Computed values

C20H16Br4FeS8Se8 (P-1) ([010] axis strained uniaxially by -0.5%) was studied in r2SCAN+D3(BJ), where its net spin moment equals 0.08 μB/atom.
Within r²SCAN, Au3NiSn3 (R-3) is found to have a mean atomic volume of 20.4 Å^3/atom.
CsCdIrCl6 (P312) (in the unit cell of CsMgIrCl6) was studied in HSE, where its calculated Eg (direct) equals 4.007 eV.
Within LDA, Mo2TiSe6 (P-31m) is found to have a density of states within about 0.2 eV of the Fermi energy of 0.488 states/eV per atom.
Zr3NbSi2 (Cmcm) was studied in r²SCAN, where its theoretical density equals 6.335 g/cm³, its mean nearest-neighbor separation equals 2.692 Å, its lattice parameter a equals 5.270 Å, its b-axis length equals 9.287 Å, its c-axis length equals 9.057 Å and its mean distance between the zirconium site and the 15 closest atoms equals 3.165 Å.
BeS (P42/mnm) was studied in r2SCAN+D3(BJ) (remark: doubtful: it includes the strain energy of another functional's geometry), where its E_f equals -1.22 eV atom⁻¹. Experimentally, BeS (F-43m) has a formation enthalpy of -56.1 kcal/mol, or -1.22 eV/atom (298 K).
Within Stillinger-Weber (force field), HgZn3STe3 (R3m) (+0.75% (0001) biaxial strain) is found to have a mean atomic volume of 27.3 Å^3/atom.
NiPtBi3 (P2_1/m) ([001] axis strained uniaxially by +1.5%) was studied in r²SCAN, where its mean atomic volume equals 23.6 Å^3/atom.
Sn2Te3 (R-3m) (+1.2% biaxial strain in the (0001) plane) was studied in r2SCAN+rVV10, where its calculated Eg equals 0.00 eV.
Within rVV10, In2Te2ClBr (Cm) is found to have a mean atomic volume of 34.8 Å^3/atom.
Within r2SCAN+D3(BJ), tetragonal CHN (at a pressure of 4 GPa) is found to have a mean atomic volume of 9.9 Å^3/atom.
Re2Co3Zn (P-3m1) was studied in r²SCAN, where its net spin moment equals 1.00 μB/atom.
alpha-CsReO4 was studied in GGA-PBEsol (remark: without LO-TO splitting), where its highest optical phonon frequency at Γ equals 979 cm^-1.
HfMn2Ni9 (P4/mmm) ([100] axis strained uniaxially by +1.5%) was studied in HSE, where its density of states within about 0.4 eV of the Fermi energy equals 0.239 states/eV per atom, its spin polarisation of the electronic states near the Fermi level equals -21.58 % and its largest single-site spin moment (m_max) equals 3.977 μ_B.
HfN (P6_3/mmc) (starting from the P63/mmc structure) was studied in r²SCAN, where its lattice parameter a equals 3.144 Å, its c-axis length equals 5.427 Å, its theoretical density equals 13.76 g/cm³, its mean nearest-neighbor separation equals 2.266 Å and its minimum distance from Hf to any other atom equals 2.266 Å. When HfN (Fm-3m) is measured, the density is 14 g/cm³ (theoretical density).
ZrTa2SiC4 (P3m1) was studied in PET-MAD-S 1.6 (machine-learned potential), where its mean atomic volume equals 13.7 Å^3/atom.
wurtz-stannite AgCd2GaS4 (-3% (001) biaxial strain) was studied in r²SCAN, where its calculated Eg (direct) equals 1.493 eV. Experimentally, unstrained AgCd2GaS4 (orthorhombic, Pmn21) has an optical gap of 2.15 eV (300 K).
Within rVV10, C6Cl2N2S4 (P2_1/c) is found to have a frequency of the lowest Γ-point optical mode (negative values denote imaginary frequencies) of 27.69 cm^-1.
Within HSE, Mg2LaTaO6 (R-3) is found to have a mean atomic volume of 12.8 Å^3/atom.
Zr5Te4 (I4/m) (-3% (001) biaxial strain) was studied in GGA-PBEsol, where its mean atomic volume equals 23.3 Å^3/atom. As measured, unstrained Zr5Te4 (I4/m) has a volume of 24.74 Å³/atom (293 K, diffraction).
Nb5Cu (P4/mmm) was studied in SevenNet-l3i5 (machine-learned potential), where its compression modulus equals 171 GPa.
Sr2PtCd3Ga4 (P-4m2) was studied in PET-OMat-S (machine-learned potential), where its E_f equals -0.38 eV atom⁻¹.
Within r2SCAN+D3(BJ), CTe2 (P42/mnm) (at 0.5 GPa) is found to have a compression modulus of 9 GPa.
Within mBEEF, Ca3NbFe2S9 (P-3m1) (in the unit cell of Sr3NbFe2S9) is found to have a net spin moment of 0.56 μB/atom.
HfPt6Ge6 (P6/mmm) was studied in PET-OMat-S (machine-learned potential), where its E_f equals -0.27 eV atom⁻¹.
Ag2Al2S2TeSe (P1) (P1-ordered, unlike-pair fraction 50%) was studied in LDA (remark: doubtful: it includes the strain energy of another functional's geometry), where its energy difference ΔE with respect to the P1 arrangement having 67% dissimilar-atom pairs equals 147.9 meV per atom.
SrZn2InGe (I4mm) was studied in r²SCAN, where its E_f equals -0.39 eV atom⁻¹.
Within r²SCAN, BeCdO2 (I-42d) is found to have an E_f of -2.03 eV atom⁻¹.
HfCrAl6 (P4/mmm) was studied in GGA-PBEsol, where its net spin moment equals 0.21 μB/atom.
CaNiO3 (Pm-3m) was studied in MN15-L (remark: doubtful), where its density of states within about 0.2 eV of the Fermi energy equals 0.900 states/eV per atom and its largest single-site spin moment (m_max) equals 0.515 μ_B.
Within GGA-PBEsol, Ba2SrScO6 (Fm-3m) (at 4 GPa) is found to have a calculated Eg of 0.00 eV.
Within r²SCAN, VTe (Cmcm) ([100] axis strained uniaxially by +1.2%) is found to have a largest single-site spin moment (m_max) of 2.270 μ_B.